First-principles data

HSE run on NbPb2O4 in I4/mmm, lattice parameters set to Ba2NbO4 values finished: calculated energy band gap = 0.0 eV
DFT-LDA run on MoNi4 in I4/m, -1.5% uniaxial strain along [110] finished: calculated energy band gap = 0.0 eV; vs experiment: unstrained MoNi4 (I4/m): band gap 0 eV (metallic, no gap)
N12-SX run on B20 RuSi, uniaxial strain ∥ [110]: +2.4% finished: calculated energy band gap = 0.8 eV; vs experiment: unstrained RuSi (P213): band gap 0.26 eV (electrical transport)
GGA-PBEsol run on Pt5Mo3 in P4/mmm finished: calculated energy band gap = 0.0 eV
WC run on In5FeY in P4/mmm (remark: not the ground state) finished: calculated energy band gap = 0.0 eV
HSE run on ZnNi2Y in Pmma finished: calculated energy band gap = 0.0 eV
HSE06@PBE run on CsCNS in Pbcm finished: calculated energy band gap = 5.2 eV
optB86b-vdW run on Ba2H3Br in P-3m1 finished: calculated energy band gap = 2.3 eV
HSE run on Co2LiIO6 in R3, biaxially strained by -0.75% in the (10-10) plane (remark: doubtful: the k-points may have missed a band edge, or a crossing of bands) finished: calculated energy band gap = 2.1 eV
M11 run on MnS6F2 in C2/m, -1.2% biaxial strain in the (010) plane finished: calculated energy band gap = 7.1 eV
vdW-DF-cx run on Na2TeCl4Br2 in I4/mmm finished: calculated energy band gap = 1.9 eV
HSE run on GeZr3SnO10 in R3m, lattice parameters set to HfZr3SnO10 values finished: calculated energy band gap = 2.6 eV
r²SCAN run on ordered Hg0.6Zn0.4Se in Cm, uniaxial strain ∥ [100]: +3% (remark: doubtful: the gap is so narrow that the bands may be crossed or inverted) finished: calculated energy band gap = 0.0 eV
PBEsol+SOC run on Al4Ni5Mn in P4/mmm finished: calculated energy band gap = 0.0 eV
r²SCAN run on W5Ge3 in I4/mcm finished: calculated energy band gap = 0.0 eV
HSE06+D3(BJ) run on TiSnPtSe6 in P3m1 (remark: doubtful) finished: calculated energy band gap = 0.4 eV
N12-SX run on KBaHgSb in P-43m finished: calculated energy band gap = 1.2 eV
GGA-PBEsol run on rutile-type TaO2, +2.25% uniaxial deformation along [100], cell otherwise fixed finished: calculated energy band gap = 0.0 eV; vs experiment: TaO2 (P42/mnm): band gap 0.3 eV (film, spectroscopic ellipsometry)
r²SCAN+rVV10 run on C3H3BrO2 in Cmc21, at 1 gigapascals finished: calculated energy band gap = 3.2 eV
HSE06+D3 run on C4H4N8 in P21/c finished: calculated energy band gap = 3.6 eV
TM run on RhVTi in P2/c, at 5 gigapascals finished: calculated energy band gap = 0.0 eV
GGA-PBEsol run on PtCdSi in Pnma, lattice parameters set to MgPtSi values finished: calculated energy band gap = 0.0 eV
HSE run on Al5Ag9Si in R3 finished: calculated energy band gap = 0.0 eV
PBEsol0 run on LiBa2AgAs2 in P-6m2 finished: calculated energy band gap = 1.7 eV
HSE run on ZnCuRuSr in R3m finished: calculated energy band gap = 0.0 eV
PBEsol+DMFT run on Mn2Pb2STe3 in C2/m (remark: not the ground state) finished: calculated energy band gap = 1.0 eV
PBEsol+DMFT run on 3R-MoSe2 in R3m, -1% uniaxial strain along [0001] finished: calculated energy band gap = 0.9 eV; vs experiment: MoSe2 (3-layer polytype, R3m): optical gap 1.4 eV (nanostructure, 2 layers, 4 K, photoluminescence)
SCAN0 run on AuAl3O6 in P-1 (remark: doubtful: the step to a band edge, which was taken from another method's bands, may not hold here) finished: calculated energy band gap = 4.6 eV
mBJ run on CaGeO3 wollastonite in P-1 finished: calculated energy band gap = 6.0 eV
GGA-PBEsol run on Na3VTe4 in I-43m (remark: doubtful: the gap is so narrow that the bands may be crossed or inverted) finished: calculated energy band gap = 0.0 eV
SG4 run on AlCuS2 in Pmn21 finished: calculated energy band gap = 0.3 eV; vs experiment: AlCuS2 (chalcopyrite, I-42d): band gap 3.5 eV (298 K)
HSE run on ZrCu4S4 in I-42m finished: calculated energy band gap = 2.8 eV